Computed values

TaNb2N3 [P4/mmm] | optB86b-vdW | average volume per atom 12.8 Å³ per atom
MgAgAs-type LuNiSb | PET-OMAD-S (machine-learned potential) | average volume per atom 19.9 Å³ per atom; vs expt.: volume 20.04 Å³/atom (diffraction)
InAg [P63/mmc] | HSE06 | calculated band gap 0.00 eV
Ga2AlBP4 [R3m], (11-20) biaxial strain, ε = -2.25% | HSE06 | calculated Eg (direct) 1.517 eV
Fr2CuAgTiS4 [C222], +2% uniaxial strain along [010] | HSE06 | calculated band gap 2.47 eV
MgCu2SiSe4 [Pmn21], -2.4% uniaxial strain parallel to [010] | r²SCAN | calculated band gap 1.38 eV
ZnSc2SeS3 [Cm] | PBEsol+U | hole effective mass (harmonic mean over directions) 2.525 m0
Mg2Sc2Cu [I4/mmm], -0.5% uniaxial strain along [100] | PBEsol | density of electronic states g(E) within roughly 0.2 eV on either side of the Fermi level 0.889 states/eV per atom